DFT-PBEsol predicts that Al4PAs2Sb in P-42m has a volume per atom of 23.8 A^3/atom. DFT-PBEsol predicts that dilithium peroxide in P4$_2$/mnm (under 20 GPa) has a volume per atom of 7.1 A^3/atom. In experiments on LiO (P63/mmc) at ambient pressure, the volume is 8.47 Å³/atom (diffraction). SevenNet-l3i5 (machine-learned potential) gives ZnGaPO in Pca2$_1$ a volume per atom of 16.1 A^3/atom. r2SCAN+D3(BJ) gives Li$_2$Ta$_3$Nb$_3$O$_{16}$ (lithium tantalum niobium oxide) in C2 a theoretical band gap of 3.59 eV.